Simulation summary

Compound, Space group, System, Method, Remark, Theoretical band gap [eV], experiment
Ba3Ge4Te, I4/mcm, -, DD-r2SCANH with spin-orbit coupling, -, 1.1, -
Bi2O3 (bismuth oxide), C2/m, -, r2SCAN+D4, -, 2.5, "Bi2O3 (phase not stated): band gap = 2.8 eV (300 K, direct)"
HgCd2ZnO4 (mercury cadmium zinc oxide), Pmn21, -, hybrid DFT (HSE06), -, 0.8, -
ordered Mg0.5Zn0.5As, P21/c, -, hybrid DFT (HSE06), -, 1.0, -
InBrF2, I41/amd, -, G0W0 with spin-orbit coupling, -, 5.9, -
Rb2Ba2Ca3H12 (rubidium barium calcium hydride), R-3, -, hybrid DFT (HSE06), -, 4.0, -
Hf2Co2SbAs, I-42d, -, hybrid DFT (HSE06), -, 1.6, -
AgZn6Al17O32 (silver zinc aluminum oxide), P-42m, -, DFT (r2SCAN), -, 3.0, -
Ti4N5 (titanium nitride), Cmcm, -, DFT-PBEsol, -, 0.0, -
BiCuO2, P21/m, -, r2SCAN+U, -, 1.5, -
Cu3PSeS3, Pmn21, -, DD-r2SCANH with spin-orbit coupling, -, 1.8, band gap = 2.06 eV (photoelectrochemical analysis)
AgBiCr4O14, I4, -, hybrid DFT (HSE06), -, 3.2, -
Nd-Ni-In compound Nd2Ni2In, Cmmm, -, DFT (r2SCAN), 4f levels left out, 0.0, -
PbTiTeO6, P312, -, DD-r2SCANH with spin-orbit coupling, -, 3.5, -
Zn9O8(OH)F, Cm, -, HSE06+D3, -, 2.5, -
ilmenite-type LiNbO3, R-3, -, DFT (r2SCAN), -, 4.4, LiNbO3 (R3c): band gap = 4.0 eV (approximate)
ordered AlSb0.5P0.5, I-42d, -, hybrid DFT (HSE06), -, 1.8, -
KTaW6S14 (potassium tantalum tungsten sulfide), P-6, -, hybrid DFT (HSE06), -, 2.2, -
sodalite-type Mg4P6N12S, -, -, DFT (r2SCAN), -, 5.5, -
Na10TaGaP6, Cm, -, GW (G0W0 from r2SCAN), -, 2.3, -
FeGe16Si6O44(PO4), P1, -, hybrid DFT (HSE06), -, 4.9, -
Zn3TeSe2, P3m1, -, DFT (r2SCAN), -, 1.0, -
Cs2Na3WAs3Se, P21/c, -, DFT (r2SCAN), -, 1.0, -
Ba9Ge3N10, P63/m, -, hybrid DFT (HSE06), -, 0.9, -
K-Rh-In-Sn compound K3Rh9In3Sn8, R-3m, ISPIN = 1, r2SCAN+rVV10, -, 0.0, -
Si, -, -, hybrid DFT (HSE06), -, 1.1, band gap = 1.1 eV (crystalline)
ZnMo2O4 (zinc molybdenum oxide), Pbcm, -, r2SCAN+U, -, 2.4, -
Tb3AsSe3, Pm-3m, -, hybrid DFT (HSE06), 4f levels left out, 0.6, -
Cr3N4 (chromium nitride), P-3m1, -, DFT (r2SCAN), -, 0.0, -
KCuHgHfO4, P2/m, -, hybrid DFT (HSE06), -, 3.0, -
BaSi7P10, P1, -, hybrid DFT (HSE06), -, 1.3, -
LiPt14TcO16 (lithium platinum technetium oxide), P-1, -, hybrid DFT (HSE06), -, 0.9, -